* t-Te, -0.75% axial strain in the [11-20] direction: PBE+D3(BJ) volume 31.7 Å³/atom; vs expt.: unstrained Te (P3221): volume 33.77 Å³/atom (diffraction)
* gamma AlTi, +1.2% (100) biaxial strain: DFT (PBEsol) volume 16.0 Å³/atom
* AlInZn3O6 [R3m], -0.5% (0001) biaxial strain: r2SCAN meta-GGA volume 11.4 Å³/atom
* rock-salt RbI [Fm-3m]: PBE+D3(BJ) volume 49.8 Å³/atom; vs expt.: volume 49.21 Å³/atom (diffraction)
* OsCaO2Se [P4/mmm]: DFT (PBE) volume 16.9 Å³/atom
* Zr3Te2S [R32], +1.6% (0001) biaxial strain: BLYP volume 24.1 Å³/atom
* Janus SnSSe [P3m1]: optB88-vdW volume 25.4 Å³/atom
* Al2AgCo [P4/mmm]: PET-OMat-S (machine-learned potential) volume 14.1 Å³/atom
* TiSiC2 [P63mc], +0.8% axial strain in the [0001] direction: MACE-MPA-0 (machine-learned potential) volume 11.6 Å³/atom
* GeBiTe2 [P2/m], ordered, space group P2/m, 67% unlike pairs: DFT (PBEsol) volume 29.3 Å³/atom
* B2 AlNi, -0.8% (110) biaxial strain: DFT (PBE) volume 12.0 Å³/atom; vs expt.: unstrained AlNi (Pm-3m): volume 11.96 Å³/atom (diffraction)
* CaY2CrO6 [R-3]: PET-OMat-S (machine-learned potential) volume 13.1 Å³/atom
* TaSbS5 [I4mm]: MACE-MPA-0 (machine-learned potential) volume 35.5 Å³/atom
* WNbN2Cl2 [Cm], -2.4% (100) biaxial strain: PBE+D3(BJ) volume 14.3 Å³/atom
* VNbTi2N4 [R3m], -3% (10-10) biaxial strain: DFT (PBEsol) volume 9.1 Å³/atom
* Mo2BiTlO6 [Pmm2], +1.5% (100) biaxial strain: rev-vdW-DF2 volume 13.4 Å³/atom